Simulation summary

crystal & symmetry & case & theory & remark & result & measured \\
\hline
tetragonal lead titanate & P4mm & point defect Ga$_{\mathrm{Pb}}$, doped with 12.5% gallium & HSE06 & doubtful & calculated widest gap near the Fermi level 1.558 eV & - \\
trigonal GaAl$_2$N$_3$ & P$\bar{3}$m1 & - & LDA & - & calculated widest gap near the Fermi level 2.793 eV; calculated gap between filled and empty levels 2.793 eV & GaAl2N3 (alloy, P63mc): band gap = 4.87 eV (film, optical transmittance and reflectance) \\